Calculated properties

PBEsol+SOC gives MnGaP2O8 (space group C2) a highest spin magnetic moment among all atomic sites of 3.522 Bohr magnetons and a magnitude of the largest atomic orbital magnetic moment of 0.007 Bohr magnetons.
rev-vdW-DF2 gives BaFeOS (space group P2_1/m) a highest spin magnetic moment among all atomic sites of 3.035 Bohr magnetons.
DFT-HSE06 predicts that BaCu2S4V (space group I222) has a highest spin magnetic moment among all atomic sites of 1.010 Bohr magnetons.
DFT-HSE06 predicts that Ba2Er2O5 (space group C2/m) (+2.25% equibiaxial strain in (010)) has a highest spin magnetic moment among all atomic sites of 2.961 Bohr magnetons.
rVV10 predicts that MoF5 (space group C2/c) has a highest spin magnetic moment among all atomic sites of 0.579 Bohr magnetons.
HSE06+SOC predicts that samarium oxysulfide (space group P-3m1) has a highest spin magnetic moment among all atomic sites of 4.846 Bohr magnetons and a magnitude of the largest atomic orbital magnetic moment of 2.203 Bohr magnetons.
optB86b-vdW gives nickel orthogermanate (space group Fd-3m) (+2% biaxial strain parallel to (001), zero out-of-plane strain) a highest spin magnetic moment among all atomic sites of 1.556 Bohr magnetons. As measured, unstrained Ni2GeO4 (spinel, Fd-3m) has an ordered moment of 2.2 μB (for Ni, neutron diffraction).
DFT-PBEsol gives B2FeInO6 (space group R-3) (uniaxially strained by +2% along [11-20], zero transverse strain) (remark: not the ground state) a highest spin magnetic moment among all atomic sites of 3.975 Bohr magnetons, a total energy per atom referenced to zero strain of 4.034 meV/atom and a stress along the uniaxial loading direction (positive for tension) of 6.520 GPa.
HSE06+D3(BJ) gives At2GdH (space group P6_3/mmc) a highest spin magnetic moment among all atomic sites of 6.933 Bohr magnetons.
TASK predicts that Ag3O4U (space group I4/mmm) has a highest spin magnetic moment among all atomic sites of 1.172 Bohr magnetons.
DFT-HSE06 predicts that caesium hexafluoroosmate(V) (space group R-3m) (fixed FrOsF6 cell) has a highest spin magnetic moment among all atomic sites of 1.730 Bohr magnetons.
DFT-HSE06 predicts that NiCN2 (space group P-6m2) has a highest spin magnetic moment among all atomic sites of 1.583 Bohr magnetons.
HSEsol gives BFO (space group Pm) (remark: not the ground state) a highest spin magnetic moment among all atomic sites of 3.951 Bohr magnetons. Experiment gives BiFeO3 (rhombohedrally distorted perovskite, R3c) an ordered moment of 4.11 μB (single crystal, for Fe).
DFT-PBEsol gives O5VW (space group P4/n) a highest spin magnetic moment among all atomic sites of 1.030 Bohr magnetons.
mTASK gives BaCrO6SrTa (space group F-43m) (remark: not the ground state) a highest spin magnetic moment among all atomic sites of 3.034 Bohr magnetons.
DFT-r2SCAN gives BiLaO6Ru (space group P312) a highest spin magnetic moment among all atomic sites of 1.462 Bohr magnetons.